First-principles data

* GaGd4S9Sb [Aea2]: PBEsol spin moment per Gd atom 6.88 Bohr magnetons
* F6GdK3 [P21/c]: vdW-DF2 spin moment per Gd atom 6.80 Bohr magnetons
* GdPt2 [Fd-3m]: LAK spin moment per Gd atom 7.14 Bohr magnetons
* rock-salt AsGd: r²SCAN+D3 spin moment per Gd atom 7.03 Bohr magnetons
* Ag2Gd [I4/mmm]: AM05 spin moment per Gd atom 6.98 Bohr magnetons
* GdPd3 [Pm-3m]: PBE+D3 spin moment per Gd atom 6.93 Bohr magnetons
* C15 Fe2Gd [Fd-3m]: rev-vdW-DF2 spin moment per Gd atom 7.25 Bohr magnetons, spin moment per Fe atom 1.90 Bohr magnetons
* perovskite GdO3Sc: RPBE spin moment per Gd atom 6.80 Bohr magnetons
* hcp Gd: PBE+D3 spin moment per Gd atom 7.24 Bohr magnetons [observed: ordered moment = 6.44 μB (single crystal, for Gd, local 4f moment by spin density integration, below saturation at unstated measurement temperature, excludes conduction electron polarization, polarized neutron diffraction)]
* C15 GdRh2: PBE spin moment per Gd atom 6.99 Bohr magnetons
* Gd2O3 [Ia-3]: revPBE+D3 spin moment per Gd atom 6.79 Bohr magnetons
* Ga5Gd3O12 [Ia-3d]: B3LYP spin moment per Gd atom 6.89 Bohr magnetons
* CdCsGdSe3 [Cmcm]: HSE06 spin moment per Gd atom 7.01 Bohr magnetons
* GdO4V [I41/amd]: r²SCAN+D4 spin moment per Gd atom 6.88 Bohr magnetons
* NaCl-type GdN: r2SCAN spin moment per Gd atom 6.93 Bohr magnetons [observed: GdN (Fm-3m): ordered moment = 7 μB (film, 79.4 nm, for Gd, SQUID saturation magnetisation)]
* GdRh2Si2 [I4/mmm]: PBE0 spin moment per Gd atom 7.17 Bohr magnetons
* GdC2 [I4/mmm]: HSE06 spin moment per Gd atom 6.96 Bohr magnetons
* Gd(NO3)(OH)2 [P21]: LDA spin moment per Gd atom 6.80 Bohr magnetons
* GdPd [Cmcm]: optB88-vdW spin moment per Gd atom 6.96 Bohr magnetons
* GdNi [Cmcm]: LDA spin moment per Gd atom 6.93 Bohr magnetons, spin moment per Ni atom 0.02 Bohr magnetons [observed: ordered moment = 0.11 μB (orthorhombic CrB type, for Ni, 25 K, Ni L2)]
* GdRh [Pm-3m]: rVV10 spin moment per Gd atom 6.96 Bohr magnetons, spin moment per Rh atom 0.11 Bohr magnetons
* B3Ca4GdO10 [Cm]: optB88-vdW spin moment per Gd atom 6.78 Bohr magnetons
* CsGdTe3Zn [Cmcm]: optB88-vdW spin moment per Gd atom 6.89 Bohr magnetons
* B6Gd [Pm-3m]: HSE06 spin moment per Gd atom 7.06 Bohr magnetons [observed: ordered moment = 6.9 μB (for Gd, by neutron diffraction)]
* GdSi [Pnma]: HSEsol spin moment per Gd atom 7.18 Bohr magnetons
* Gd5Si3 [P63/mcm]: PBE spin moment per Gd atom 7.15 Bohr magnetons
* huntite-type B4Fe3GdO12: r²SCANh spin moment per Gd atom 6.92 Bohr magnetons, spin moment per Fe atom 4.04 Bohr magnetons
* Ba2GdInSe5 [Cmc21]: LAK spin moment per Gd atom 7.00 Bohr magnetons